DFT results

As measured, Sr3(PO4)2 (R-3m) has a volume of 12.69 Å³/atom (diffraction).
Q: What does r²SCAN give for alpha-Sr3(PO4)2 (space group R-3m)?
A: The cell volume per atom is 12.8 A^3/atom.

Experimentally, PbTe (Fm-3m) has a volume of 33.60 Å³/atom (diffraction).
Q: What does r²SCAN give for rock salt lead telluride?
A: The cell volume per atom is 35.0 A^3/atom.

Experiment gives Sr2MgSi2O7 (P-421m) a volume of 13.81 Å³/atom (293 K, diffraction).
Q: What does revPBE+D3 give for Sr-åkermanite (strontium magnesium disilicate)?
A: The cell volume per atom is 13.9 A^3/atom.

Task: estimate the LDA result for Heusler Pd2HfAl (space group Fm-3m).
Answer: cell volume per atom 15.6 A^3/atom

When BaCu2GeS4 (P31) is measured, the volume is 21.65 Å³/atom (diffraction).
Task: estimate the GGA-PBE result for BaCu₂GeS₄ (space group P3₁21).
Answer: cell volume per atom 22.1 A^3/atom

Experimentally, Ni31Si12 (P321) has a volume of 11.01 Å³/atom (diffraction).
Task: estimate the BEEF-vdW result for γ-Ni₃₁Si₁₂.
Answer: cell volume per atom 11.2 A^3/atom

Q: What does MACE-MPA-0 (a learned potential that was trained on PBE), at its own relaxed structure and not DFT's give for La₃Ni (space group Pnma)?
A: The cell volume per atom is 29.9 A^3/atom.

Experimentally, La4FeSb2Se10 (Pbcm) has a volume of 25.19 Å³/atom (293 K, diffraction).
Q: What does PBE+U give for La₄FeSb₂Se₁₀ (space group Pbcm)?
A: The cell volume per atom is 25.9 A^3/atom.

Experiment gives PrB6 (Pm-3m) a volume of 10.00 Å³/atom (diffraction).
Q: What does GGA-PBE give for praseodymium hexaboride (space group Pm3̄m)?
A: The cell volume per atom is 10.2 A^3/atom.

Q: What does revTPSS give for half-Heusler ErPdBi?
A: The cell volume per atom is 23.9 A^3/atom.

In the lab, ScPt3 (Pm-3m) shows a volume of 15.50 Å³/atom (diffraction).
Q: What does GGA-PBEsol give for L12 ScPt₃ (space group Pm3̄m)?
A: The cell volume per atom is 15.4 A^3/atom.

Experimentally, CoSb3 (Im-3) has a volume of 23.69 Å³/atom (diffraction).
Task: estimate the rev-vdW-DF2 result for cobalt triantimonide skutterudite.
Answer: cell volume per atom 23.4 A^3/atom

As measured, Mn2SiO4 (Pnma) has a volume of 11.62 Å³/atom (diffraction).
Task: estimate the BEEF-vdW result for tephroite (manganese orthosilicate).
Answer: cell volume per atom 12.0 A^3/atom

As measured, BaO2 (I4/mmm) has a volume of 16.52 Å³/atom (diffraction).
Task: estimate the GGA-PBEsol result for CaC2-type barium peroxide.
Answer: cell volume per atom 16.0 A^3/atom

When Yb (P63/mmc) is measured, the volume is 41.63 Å³/atom (diffraction).
Q: What does B3LYP give for ytterbium (space group Fm3̄m)?
A: The cell volume per atom is 41.9 A^3/atom.

Q: What does BLYP give for hafnium indium carbide MAX phase?
A: The cell volume per atom is 18.5 A^3/atom.